Computed values

- CdZnSe2 (I-42d), neutral Cd-on-Zn antisite, 32-atom cell: M06 theoretical maximum bandgap in the neighbourhood of the Fermi energy 2.221 eV, theoretical electronic gap between occupied and empty levels 2.221 eV; vs observed: undoped CdZnSe2 (alloy, F-43m): band gap = 2.1 eV (experimental value quoted from Adachi's 2009 compilation)
- Sc2CoGa (#225): MACE-MPA-0 (machine-learned potential) (remark: not the ground state) formation energy -0.46 eV per atom
- Ti4AuIn3(110) surface (#123), 8.3 Å film: HISS vacuum work function 4.27 eV
- CaRhNiSi2 (#119), neutral oxygen in an interstitial position, 25-atom cell: vdW-DF-cx density of states within about 0.4 eV of the Fermi energy 0.504 states/eV per atom
- Rb2TeO2F4(110) surface (#12), 15.6 Å film: HSE06 theoretical energy gap 5.21 eV
- La2MnIr3 (R-3m), neutral Mn vacancy, 24-atom cell, from the pure elements: r2SCAN+rVV10 energy of formation 1.82 eV
- Mg2ScPd (#63), calcium substituting for magnesium, 1 in 12: r2SCAN density of states within about 0.4 eV of the Fermi energy 0.629 states/eV per atom
- YMnPt6 (#123), iron substituting for platinum (next to 8 Pt and 4 Y), 1 in 24: BEEF-vdW density of states within about 0.4 eV of the Fermi energy 0.745 states/eV per atom, spin polarisation of the electronic states near the Fermi level 4.91 %, total spin moment per cell 20.7 μ_B, largest single-site spin moment (m_max) 3.900 μ_B
- Zn2Cd2STe3 (#35): HSE06 formation energy -0.61 eV per atom
- V7Cr (I4/mmm), (100) surface, 10.4 Å film: vdW-DF-C09 (remark: doubtful: it includes the strain energy of another functional's geometry) γ_surf 3.08 J/m²
- CrHfCN (#156), neutral missing carbon atom (site 2 of 3), 48-atom cell: r2SCAN density of states within about 0.4 eV of the Fermi energy 0.221 states/eV per atom, spin polarisation of the electronic states near the Fermi level 20.64 %, total spin moment per cell 32.53 μ_B, largest single-site spin moment (m_max) 2.560 μ_B
- potassium hexafluoronickelate(IV) (#225), neutral missing fluorine atom, 36-atom cell: LDA total spin moment per cell 1 μ_B, largest single-site spin moment (m_max) 0.743 μ_B
- Si8P7N (Cm): r2SCAN electron band mass 0.66 m0
- TaPt3S4Se4 (#156), tellurium substituting for sulfur (site 4 of 4), 1 in 12: optB88-vdW (remark: doubtful: it includes the strain energy of another functional's geometry) substitution energy E_sub 1.32 eV
- BaCeN2 (#194), neutral native nitrogen interstitial, 32-atom cell, from the pure elements: PBEsol energy of formation 0.37 eV
- lanthanum yttrium oxide (#148): r2SCAN single-crystal elastic constant C44 48.47 GPa, Poisson's ratio ν_H in the Hill approximation 0.327, longitudinal acoustic velocity (polycrystalline average) 5.787 km s⁻¹, transverse elastic wave velocity in the polycrystal 2.935 km s⁻¹, θ_D from the mean sound velocity 388.5 K